Computed values

## Al1 Nb1 W1 [P-6m2]
GGA-PBE results
remark: without LO-TO splitting
highest optical phonon frequency at Γ: 265 cm-1

## MgCdSn2O6 [R3]
SevenNet-0 (machine-learned potential) results
remark: without LO-TO splitting
highest optical phonon frequency at Γ: 583 cm-1

## lithium peroxide [P-62m]
GGA-PBEsol results
remark: without LO-TO splitting
highest optical phonon frequency at Γ: 899 cm-1
experiment: LiO (P63/mmc): highest zone-centre phonon 790 cm⁻¹ (powder, Raman)

## Mn1 Te2 Zn1 [P-3m1]
MACE-MPA-0 (machine-learned potential) results
remark: without LO-TO splitting
highest optical phonon frequency at Γ: 143 cm-1